| Formula | Space group | System | Method | Result | experiment |
|---|---|---|---|---|---|
| Zn2Be4Se5Te | P3m1, trigonal | +0.5% biaxial strain in the (0001) plane | DFT (PBEsol) | V/N 20 Å^3/atom | - |
| hafnium vanadium nitride Hf3V4N7 | C2/m, monoclinic | on the lattice of Hf3Nb4N7 | r²SCAN+SOC | DOS within ~0.4 eV of EF 0.267 states/eV per atom | - |
| C15 LaNi2 | Fd-3m | - | AM05 | V/N 16 Å^3/atom | volume = 16.29 Å³/atom (diffraction) |
| Co9ZnGa2 intermetallic | P4/mmm, tetragonal | at 12 GPa | GAM | magnetic moment per atom 1.1 μ_B/atom | - |
| Au7AgCuSn3 intermetallic | Imm2, orthorhombic | +2.4% uniaxial strain along [010] | DFT (LDA) | DOS within ~0.4 eV of EF 0.300 states/eV per atom | - |
| Pt6GaGe | I-42m | +1.6% biaxial strain in the (001) plane | HISS+SOC | DOS within ~0.2 eV of EF 0.384 states/eV per atom | - |
| C6H18Cr2N12 | R-3, rhombohedral | -1.6% uniaxial strain along [1-100] | r²SCAN+rVV10 | V/N 10 Å^3/atom | - |
| TaCu intermetallic | R-3m, rhombohedral | - | DFT (PBEsol) | DOS within ~0.2 eV of EF 0.765 states/eV per atom; mean Fermi speed 5.402 10⁵ m/s; ΔE relative to the CsCl-type structure 81.86 meV/atom | - |
| zirconium tantalum carbide ZrTa2C | Cmmm, orthorhombic | - | DFT (r2SCAN) | V/N 16 Å^3/atom | - |
| CS2 (carbon bisulfide) | Pnma, orthorhombic | - | r²SCAN+rVV10 | hole eff. mass (directional harmonic avg.) 1.531 m₀ | - |
| sodium indium gallium iodide NaIn2GaI4 | P2/m, monoclinic | - | DFT (PBEsol) | VRH shear modulus G 7.91 GPa; Young's modulus (Voigt–Reuss–Hill average) 20.77 GPa; Hill-averaged Poisson ratio 0.313; isotropic aggregate VP 2.473 km s⁻¹; shear sound speed (polycrystalline) 1.291 km s⁻¹ | - |
| lanthanum scandium aluminum oxide La2ScAlO6 | R-3, rhombohedral | - | SevenNet-0 (machine-learned potential) | heat of formation -3.4 eV per atom | - |